When MoP (space group P-6m2) is calculated with WC, the density of states N(E) averaged over approximately EF ± 0.2 eV is 0.389 states/eV per atom and the ⟨vF⟩ is 6.242 10⁵ m/s.
When LaInNi2O6 (space group R3) is calculated with PET-OMat-S (machine-learned potential), the bulk modulus B0 is 119 GPa.
When ordered Rb0.6Na0.4Br (space group I4/mmm) (at 6 GPa) is calculated with PBE+D3(BJ), the conduction-band effective mass is 0.33 m_e.
When RhCo (space group R-3m) (+1% uniaxial strain along [11-20]) is calculated with PBE, the V/N is 13.0 Å3/atom.
We ran SevenNet-l3i5 (machine-learned potential) on CdSeO4 (space group Cmcm) and found that its V/N is 15.3 Å3/atom.
When ZrTaPtZn (space group P4mm) is calculated with PBE, the V/N is 17.6 Å3/atom.
When Sr3Hf2SnO9 (space group P-3m1) is calculated with PBEsol, the formation energy per atom is -3.10 eV/atom.
We ran r2SCAN on ordered Si0.5Sn0.5 (space group Pm-3m) (remark: doubtful: it includes the strain energy of another functional's geometry) and found that its relative energy E_rel (reference: R-3m structure) is 415.5 meV/atom.
When Cs3Mg2MnF9 (space group P63/mmc) is calculated with PBE+U, the unit cell dimension a is 6.212 Å and the lattice parameter c is 14.86 Å.
We ran PBE on B6P (space group R-3m) and found that its V/N is 8.8 Å3/atom.
We ran PBEsol on Ag3Cu2Cl5 (space group C2/m) (-1% biaxial strain in the (010) plane) (remark: doubtful) and found that its (010) out-of-plane strain is 0.638 %.
When ScInGa2O6 (space group R3) (-0.5% biaxial strain in the (0001) plane) is calculated with LDA, the conduction-band effective mass is 0.31 m_e.
We ran PBE+U on CoNiSnO4 (space group Imma) and found that its highest spin magnetic moment among all atomic sites is 2.700 μB.
We ran PBEsol on Ag6MgO4 (space group P63mc) (remark: doubtful) and found that its density of states N(E) averaged over approximately EF ± 0.4 eV is 0.197 states/eV per atom.
We ran RPBE on LiLaTi2O6 (space group I-42m) and found that its V/N is 11.7 Å3/atom.
We ran GFN1-xTB (tight binding) on CoNi3Si8 (space group Pmmm) (+3.6% uniaxial strain along [001]) and found that its strain energy is 4.046 meV/atom and its uniaxial stress (tension positive) is 2.254 GPa.
When Cd2Pb2S3Se (space group P3m1) is calculated with PBE0, the theoretical energy band gap is 2.51 eV.
When Y2O3 (space group P21/m) (+1.5% biaxial strain in the (010) plane) is calculated with r2SCAN, the direction-averaged hole mass mh (harmonic mean) is 1.278 m_e, the strain energy is 6.143 meV/atom and the average in-plane stress (tensile positive) is 4.957 GPa.
We ran PET-OMAD-S+D3(BJ) (machine-learned potential) on HfZrGe2O8 (space group Pmmm) (+2% biaxial strain in the (001) plane) and found that its V/N is 11.4 Å3/atom.
When NaIn3 (space group Pm-3m) is calculated with PBEsol (remark: doubtful), the density of states N(E) averaged over approximately EF ± 0.2 eV is 0.495 states/eV per atom and the ⟨vF⟩ is 10.04 10⁵ m/s.
When orthorhombic GeS (space group Pnma) is calculated with rev-vdW-DF2, the V/N is 20.8 Å3/atom. As measured, it has a volume of 20.54 Å³/atom (diffraction).
We ran MACE-MPA-0 (machine-learned potential) on V3CrO8 (space group Cmmm) and found that its VRH shear modulus G is 79.45 GPa and its Young's modulus (Voigt–Reuss–Hill average) is 210.6 GPa.
We ran PBE+D3(BJ) on Zn2SSe (space group P3m1) and found that its V/N is 21.2 Å3/atom.
We ran PBE+D3(BJ) on simple cubic Sb and found that its bulk modulus B0 is 65 GPa. In the lab, Sb (R-3m) shows a bulk modulus of 38.3 GPa (measurement temperature between 1 and 300 K).
When LaYSc2O6 (space group P3m1) is calculated with PBE (remark: doubtful), the direction-averaged hole mass mh (harmonic mean) is 1.264 m_e.
We ran PBE+D3(BJ) on MoReS2Se2 (space group P3m1) and found that its density of states N(E) averaged over approximately EF ± 0.2 eV is 0.483 states/eV per atom.
When W3VS2Se6 (space group Pm) is calculated with PBE+D3(BJ), the formation energy per atom is -0.67 eV/atom.
We ran optB88-vdW on AgGaO2 (space group R-3m) (on the lattice of AgInO2) and found that its elastic stiffness c44 is 25.46 GPa and its isotropic Poisson ratio (VRH) is 0.348.
When LiMgP (space group Pnma) is calculated with PBEsol, the theoretical energy band gap is 1.41 eV. In experiments on LiMgP (F-43m), the band gap is 2.43 eV (optical).
When BaZnO2 (space group P3121) (+1.5% biaxial strain in the (0001) plane, other dimensions held) is calculated with rigid-ion Morse (force field), the strain energy is 4.201 meV/atom and the average in-plane stress (tensile positive) is 2.517 GPa.
We ran PBEsol on HfN (space group P63/mmc) (+1.5% biaxial strain in the (0001) plane) and found that its (0001) out-of-plane strain is -0.663 %.
When B2NAs (space group P-4m2) is calculated with LDA, the theoretical energy band gap is 0.00 eV.